According to GGA-PBEsol, ordered LaP0.8Sb0.2 in No. 12 ((001) plane strained biaxially by -1%) (remark: doubtful: the average over energy may be far from the value at the Fermi level itself, and can even change the other way) has an average DOS within approximately ±0.2 eV of the Fermi level of 0.173 states/eV per atom.
At the r²SCAN level, WRu3IrSi5 in No. 99 shows an average DOS within approximately ±0.2 eV of the Fermi level of 0.414 states/eV per atom.
According to WC, BaSrCeFeO6 in No. 216 has an average DOS within approximately ±0.2 eV of the Fermi level of 0.482 states/eV per atom, a degree of spin polarisation around E_F of -100 % and a largest on-site spin moment of 1.691 μ_B.
At the r2SCAN+rVV10 level, gupeiite (Fe3Si) shows an average DOS within approximately ±0.2 eV of the Fermi level of 0.701 states/eV per atom, a mean carrier speed at the Fermi energy of 4.162 10⁵ m/s, a degree of spin polarisation around E_F of -39.06 % and a largest on-site spin moment of 2.645 μ_B. Measurements on it find an ordered moment of 1.35 μB (DO3 ordered, for Fe, polarized neutron diffraction).
At the r²SCAN level, MnFe3PdPt5 in Pmm2 (remark: not the ground state) shows an average DOS within approximately ±0.2 eV of the Fermi level of 0.575 states/eV per atom, a degree of spin polarisation around E_F of -47.52 %, a modulus of rigidity (Hill average) of 75.20 GPa, a VRH Young's modulus of 201.1 GPa, a largest on-site spin moment of 4.103 μ_B and a Poisson's ratio (Voigt–Reuss–Hill average) of 0.337.
According to HSE, TiCoPtZn in No. 216 (at the lattice parameters of TiCoNiZn) has an average DOS within approximately ±0.2 eV of the Fermi level of 0.225 states/eV per atom, a degree of spin polarisation around E_F of 97.19 %, a modulus of rigidity (Hill average) of 113.3 GPa, a VRH Young's modulus of 304.1 GPa, an elastic constant C11 of 392.8 GPa and an elastic constant C12 of 283.1 GPa.
At the r²SCAN level, BaCuO2 in No. 129 (remark: doubtful) shows an average DOS within approximately ±0.2 eV of the Fermi level of 0.239 states/eV per atom and a largest on-site spin moment of 0.584 μ_B.
According to r²SCAN, NiAs-type NbS in P63/mmc (-1.5% uniaxial strain along [11-20]) has an average DOS within approximately ±0.2 eV of the Fermi level of 0.654 states/eV per atom, a mean carrier speed at the Fermi energy of 5.373 10⁵ m/s, a ΔE vs. the undeformed cell of 1.733 meV per atom and a tension-positive uniaxial stress of -2.437 GPa.